Computed values

crystal  symmetry  case  measured  functional  ionization potential [eV]
GeSi₃  P2₁/m, no. 11  (010) facet, 3.9 Å film, hydrogen-capped  -  hybrid DFT (HSE06)  6.06
CuGaSeTe  Cc, no. 9  (010) facet, 8.2 Å film  -  DFT-PBEsol  5.04
Hg₂ZnS₂Se  P3m1, no. 156  (112̄0) facet, 8.3 Å film  -  DFT (LDA)  5.91
Cu2InGaO4  P-3m1  (10-10) surface, 5.4 Å film  -  DFT-PBEsol  5.15
anatase-type tin dioxide  -  (001) facet, 15.6 Å film  SnO2 (rutile, P42/mnm): ionisation energy = 8.5 eV  LAK  6.65
InGaNAs  P3m1  (11-20) surface, 3.8 Å film  -  PBE+D3(BJ)  5.33
HfZrO₄ (HZO)  Pc, no. 7  (010) facet, 15.1 Å film  -  HSE06@PBE  8.23
CuPt-ordered Ga₂PAs  R3m, no. 160  (112̄0) facet, 6.0 Å film  -  DFT-PBE  5.19
InAlZnO₄  R3m, no. 160  (112̄0) facet, 6.6 Å film  -  DFT (r2SCAN)  6.45
MgCdZn3S5  R3m  (11-20) surface, 5.8 Å film  -  DFT (r2SCAN)  6.28
beta-NaFeO2-type zinc germanium nitride  -  (100) facet, 5.5 Å film  -  PBE+D3  5.42
AuBr (gold(I) bromide)  P4₂/ncm, no. 138  free-standing 2D crystal, 4 layers  -  DFT (LDA)  5.49
SnS2  -  sheet  -  AM05  6.66
CdHgZnS₃  Imm2, no. 44  (010) facet, 4.0 Å film  -  PBE0@PBE  6.64
InGaAlP3  Imm2  (010) surface, 9.9 Å film  -  HSE06@PBE  5.76
LiInSe2  Pna21  (010) surface, 8.6 Å film  -  PBE0@PBE  7.06